| Compound | Space group | Case | Method | Remark | Result | observed |
|---|---|---|---|---|---|---|
| NiCd3 | Pm-3m | - | a learned potential, on a structure that the potential relaxed and DFT didn't | - | MLIP-relaxed volume (no DFT relaxation) 17.28 Å3/atom; E_f (MLIP energy and geometry, not DFT-relaxed) 0.022 eV atom⁻¹; ΔE_MLIP vs. competing phases (MLIP-relaxed, not DFT-relaxed) 68 meV atom⁻¹ | - |
| Ca2TaO4 (calcium tantalum oxide) | Pbca | (001) face | r2SCAN meta-GGA | - | E_surf 0.8 J/m² | - |
| CsNa2P11 (cesium sodium phosphide) | P2_1 | - | r2SCAN meta-GGA | - | G 7 GPa; elastic modulus (E) 19 GPa | - |
| Mo3Ga2N2 (molybdenum gallium nitride) | P-6m2 | - | r2SCAN meta-GGA | - | average volume per atom 13 Å3/atom | - |
| ordered Sn0.8Ge0.2O | P4/n | - | HSE06 hybrid DFT | - | calculated band gap 0.8 eV | - |
| Hf3AlN (hafnium aluminum nitride) | Cmcm | - | r2SCAN meta-GGA | - | net spin moment 0.0 μ_B/atom | - |
| Ca3SnO (calcium tin oxide) | P6_3/mmc | - | HSE06 hybrid DFT | - | calculated band gap 0.9 eV | - |
| Sc5Se6S2 | P21 | (001) surface | r2SCAN meta-GGA | on (001), with the saddle 0.46 eV below the gas | activation barrier Ea for dissociative adsorption of H2O(g) calculated with the r2SCAN functional 0.00 eV | - |
| TlBiO3 (thallium bismuth oxide) | Pca2_1 | (210) face | r2SCAN+rVV10 | - | E_surf 0.8 J/m² | - |
| NiV2O6 (nickel(II) metavanadate) | C2/c | - | r2SCAN+U+rVV10 | - | E_form -2.0 eV atom⁻¹ | - |
| SrBr2 (strontium dibromide) | Pa-3 | (221) face | r2SCAN+rVV10 | - | E_surf 0.3 J/m² | - |
| N3SO2F (sulfuryl azide fluoride) | Cc | (041) face | r2SCAN+rVV10 | - | E_surf 0.1 J/m² | - |
| LaCoO3 (lanthanum cobaltate) | P2_1/m | - | r2SCAN+U | - | net spin moment 0.0 μ_B/atom | LaCoO3 (perovskite, pseudocubic): saturation moment per atom = 0.7 μB (10 K, per Co, at 25 kOe in plane; epitaxial film, tensile-strained on SrTiO3/Si(100), SQUID magnetometry) |
| CaLaBiO2F4(01-12) | P3m1 | - | r2SCAN meta-GGA | - | E_surf 0.6 J/m² | - |
| Ta4PtZn2 | Cmmm | (001) surface | r2SCAN meta-GGA | - | E_surf 2.5 J/m² | - |
| GaAsO3(0001) | P6_322 | - | r2SCAN+rVV10 | - | E_surf 0.1 J/m² | - |
| intermetallic Nb4W2AgBi | Cmcm | - | r2SCAN meta-GGA | - | mass density 11.22 g cm⁻³; energy of cohesion 5.76 eV atom⁻¹; Fermi-level density of states 0.87 per eV per atom | - |
| C11b niobium disilicide | - | - | RPA on RPBE's orbitals, for r2SCAN's lowest face | - | RPA surface energy 1.89 J/m² | - |
| SrTa2O6 (strontium metatantalate) | P-31m | - | HSE06, of the electrons alone, at long wavelengths | - | linear birefringence 0.267; real part of the refractive index 1.884 | - |
| Be3ScN3 (beryllium scandium nitride) | P6_3/mmc | neutral V_N | r2SCAN meta-GGA | - | vacancy-induced change in total magnetic moment 0.00 μB | - |
| intermetallic Y3Zr2PbSn2(001) | Cmcm | - | r2SCAN meta-GGA | - | r2SCAN E_ads(CH4, molecular) -0.22 eV | - |
| Ga2MoO6 (gallium molybdenum oxide) | P4_2/mnm | - | HSE06 hybrid DFT | - | calculated direct gap Eg^dir 2.00 eV | - |
| CuAu-type NiPt(100) | - | - | r2SCAN meta-GGA | - | E_surf 2.2 J/m² | - |
| Cu12Ga5Al7S24 | P1 | gap: HSE06, wavelength: 589, thickness: 500 | r2SCAN with independent particles and HSE06's gap, at long wavelengths | - | long-wavelength refractive index (IPA) 2.44; independent-particle birefringence Δn in the long-wavelength limit 0.032 | - |
| Pd3Sn2Ge | Pnma | - | r2SCAN meta-GGA | - | E_form -0.4 eV atom⁻¹ | - |
| Na3NbO4 (trisodium niobate) | P2/c | - | r2SCAN meta-GGA | - | average volume per atom 12 Å3/atom | Na3NbO4 (C2/m): volume = 12.16 Å³/atom (20 K, diffraction) |
| Ga2SiSe | I-42d | (100) surface | r2SCAN meta-GGA | - | E_surf 0.8 J/m² | - |
| BaPb3O4 | P-62c | - | r2SCAN meta-GGA | - | VB1–VB2 splitting at the VBM 0.00 eV | - |
| NiTe2 (nickel ditelluride) | Pa-3 | - | r2SCAN meta-GGA | - | G 45 GPa; elastic modulus (E) 104 GPa | - |
| TiCoPo | F-43m | - | r2SCAN meta-GGA | - | E_form 0.0 eV atom⁻¹ | - |
| Cs2C13As3 | P-3 | - | r2SCAN+rVV10 | - | net spin moment 0.0 μ_B/atom | - |
| ScRe4Si2 (scandium rhenium silicide) | P4_2/mnm | - | GGA-PBEsol | - | net spin moment 0.0 μ_B/atom | - |